First-principles data

Within OFR2, tetragonal Zn2SnSe4 (I-4) (at a pressure of 1.5 GPa) is found to have a mean atomic volume of 24 Å3/atom.
cubic BaMoO3 was studied in r2SCAN+rVV10, where its mean atomic volume equals 13 Å3/atom.
Within OFR2, orthorhombic WPt2 (Immm) is found to have a mean atomic volume of 15 Å3/atom.
TiNiSi4 (R-3m) (+0.75% uniaxial strain along [11-20]) was studied in DFT-r2SCAN, where its mean atomic volume equals 15 Å3/atom.
Within DFT (LDA), rhombohedral PbZn4S4Te (R3m) is found to have a mean atomic volume of 23 Å3/atom.
orthorhombic PbSn3Se4 (Cmmm) was studied in PET-OMat-S (machine-learned potential), where its mean atomic volume equals 28 Å3/atom.
When BiVO4 (Pbcn) is measured, the volume is 13.44 Å³/atom (diffraction). Within DFT-HSE06, monoclinic BiVO4 (C2/m) is found to have a mean atomic volume of 16 Å3/atom.
Within DFT-r2SCAN, Sn2Ge3S2Se3 (R3m) (-0.75% uniaxial strain along [0001]) is found to have a mean atomic volume of 24 Å3/atom.
tetragonal HfTiMnCo (P4mm) was studied in PET-OMat-S (machine-learned potential), where its mean atomic volume equals 14 Å3/atom.
Ge3Sn5 (P-43m) was studied in GFN1-xTB (tight binding), where its mean atomic volume equals 30 Å3/atom.
monoclinic RbNa2Sc3S6 (Cm) was studied in HSE12, where its mean atomic volume equals 22 Å3/atom.
Within PET-MAD-S 1.6 (machine-learned potential), tetragonal ordered ZrTiSi0.25Ge0.75 (I4mm) is found to have a mean atomic volume of 18 Å3/atom.
Within EAM (force field), orthorhombic TiTaMo2 (Pmmm) is found to have a mean atomic volume of 17 Å3/atom.
Within PET-OMAD-S (machine-learned potential), trigonal CaMg5As4 (P-3m1) is found to have a mean atomic volume of 22 Å3/atom.
Within PET-MAD-S 1.6 (machine-learned potential), tetragonal ScAl5N6 (P-4m2) ((110) plane strained biaxially by -0.8%) is found to have a mean atomic volume of 11 Å3/atom.
tetragonal LaZnSi (I-4m2) was studied in vdW-DF2, where its mean atomic volume equals 24 Å3/atom.
hexagonal W4VC5 (P-6m2) was studied in DFT-r2SCAN, where its mean atomic volume equals 10 Å3/atom.
Within PET-OMat-S (machine-learned potential), tetragonal HgSnN2 (I-42d) is found to have a mean atomic volume of 17 Å3/atom.
Ag2ZnVTe4 (I-4) was studied in DFT-PBEsol, where its mean atomic volume equals 29 Å3/atom.
tetragonal K2AlTlTe4 (I-42m) was studied in WC, where its mean atomic volume equals 33 Å3/atom.
In the lab, unstrained HfN (Fm-3m) shows a volume of 11.53 Å³/atom (diffraction). Within DFT-PBEsol, rock-salt HfN (uniaxial strain ∥ [111]: +2.4%) is found to have a mean atomic volume of 11 Å3/atom.
As measured, Ti3O (P-31c) has a volume of 13.72 Å³/atom (diffraction). Within DFT-r2SCAN, Ti3O (Cmcm) is found to have a mean atomic volume of 14 Å3/atom.
Within DFT-r2SCAN, trigonal SnGeSi (P3m1) ((0001) plane strained biaxially by -2%) is found to have a mean atomic volume of 25 Å3/atom.
orthorhombic AuPd (Pmmn) was studied in MACE-MPA-0 (machine-learned potential), where its mean atomic volume equals 17 Å3/atom.